Simulation summary

| compound | symmetry | case | method | remark | result | experimental value |
|---|---|---|---|---|---|---|
| Mo4FeNiB4 | C2/m | - | SevenNet-l3i5 (machine-learned potential) | - | Hill shear modulus 119.6 GPa; polycrystalline Young's modulus (Hill) 317.0 GPa; Poisson's ratio (Hill) 0.325; longitudinal sound speed in the polycrystalline material 7.311 km s⁻¹; vt (polycrystal) 3.721 km s⁻¹; Debye temperature from elastic constants 568.5 K | - |
| Cu4 Ga7 Gd3 | C2/m | - | PBE+U | - | net spin moment 1.55 μ_B/atom | - |
| corundum-type Ga₂O₃ | - | - | DFT (PBE) | - | atomic volume 10.1 Å3/atom | Ga2O3 (C2/m): volume 10.44 Å³/atom (273 K, diffraction) |
| cubic CaHfO₃ | - | - | DFT (PBE) | doubtful | direction-averaged hole mass mh (harmonic mean) 1.269 m_0 | - |
| Cl3 Cs1 Mn1 | R3̄m | uniaxial strain ε = +3% along [11̄00] | DFT (PBEsol) | not the ground state | maximum local spin moment 4.424 μ_B; strain-induced change in total energy 1.977 meV/atom; tension-positive uniaxial stress 0.837 GPa | - |
| Cs2Sn2Cl3Br3 | P-4m2 | +1.2% uniaxial strain along [100] | HSE06@PBE | - | computed electronic band gap 1.41 eV | unstrained CsSnCl1.5Br1.5 (alloy, Pm-3m): band gap 2.26 eV (diffuse reflectance) |
| Al3BAs4 | P-43m | - | DFT (PBE) | - | atomic volume 21.0 Å3/atom | - |
| rutile TiO2 | P42/mnm | - | hybrid DFT (HSE06) | - | computed lowest direct band-gap energy E_dir 3.335 eV | smallest direct gap 3.2 eV (rutile) |